Crystal, Space group, Case, Functional, Remark, Result, experiment
cubic Sc₃Ir₄Zn, #229, -, r2SCAN, -, formation energy -0.91 eV per atom, -
Te2Se, P63mc, -, HSE06, without spin-orbit coupling, calculated band gap 0.54 eV, -
monoclinic Rb₂CrSe₃, #15, -, r2SCAN, the magnetic order is undecided, largest atomic moment 2.23 μB; magnetisation 0.12 T; lead of parallel spins over the best other order 2 meV per magnetic atom, -
tetragonal Ga₂SiTe, #122, -, evGW0 from r2SCAN, -, least direct gap by evGW0 1.76 eV, -
FeB-type YNi, #62, -, r2SCAN, -, formation energy -0.37 eV per atom, -
monoclinic Ca₂As₂O₇, #5, -, r2SCAN, -, volume 14.4 Å³ per atom, -
trigonal Nd₃P₂Te, #164, -, r2SCAN, -, volume 27.8 Å³ per atom, -
orthorhombic Mn₂Pd₅Sn, #55, (041) surface plane, r2SCAN, -, work function 4.62 eV, -
tetragonal PuMo₂Si₂C, #123, -, r2SCAN, -, volume 15.6 Å³ per atom, -
NaLi8NSe3, Pm-3m, -, r2SCAN, -, bulk modulus 43 GPa, -
tetragonal Li₂Sr₂Nb₃O₁₀, #139, (101) surface plane, r2SCAN, -, surface energy 1.05 J/m², -
Ti3SbN, Cmcm, -, r2SCAN, -, formation energy -1.11 eV per atom, -
rock-salt AgF, #225, -, r2SCAN, -, formation energy -1.14 eV per atom, "formation enthalpy = -204.6 kJ/mol, or -1.06 eV/atom (rock salt (B1), 298.15 K)"
monoclinic C₆ON₄, #14, -, r2SCAN+D4, -, volume 14.5 Å³ per atom, "volume = 14.86 Å³/atom (100 K, diffraction)"
MAX-phase Ti₂GaN, -, -, r2SCAN, -, bulk modulus 172 GPa, "bulk modulus = 189 GPa (powder, synchrotron XRD in a diamond anvil cell to 50 GPa)"
pyrite-type MgTe2, Pa-3, (100) surface, r2SCAN+rVV10, -, surface energy 0.41 J/m², -
orthorhombic Co₃Al₂B₂, #65, -, r2SCAN, -, shear modulus 124 GPa; Young's modulus 310 GPa, -
NaCl-type MnN, -, -, r2SCAN, -, volume 9.2 Å³ per atom, -
L10 CoPt, #123, -, r2SCAN, -, formation energy -0.14 eV per atom, -
Fe21Al2B6, Fm-3m, -, r2SCAN, -, density 7.05 g/cm³; energy above competing phases 44 meV/atom; cohesive energy 5.07 eV/atom; states at Fermi level 0.60 per eV per atom, -
Rb2CuVS4, Fddd, -, HSE06, -, calculated least direct gap 2.59 eV; calculated band gap with spin-orbit coupling 2.32 eV, -
cubic CsSnCl3, Pm-3m, -, r2SCAN+rVV10, -, calculated band gap 0.81 eV, "optical gap = 2.83 eV (at room temperature, by diffuse reflectance, on a powder)"
tetragonal La₂Co₂O₃S₂, #139, (001) surface plane, r2SCAN, -, surface energy 0.92 J/m², -
Gd4Te7, P-4m2, -, r2SCAN, -, magnetisation μ0M in r2SCAN 0.95 T, -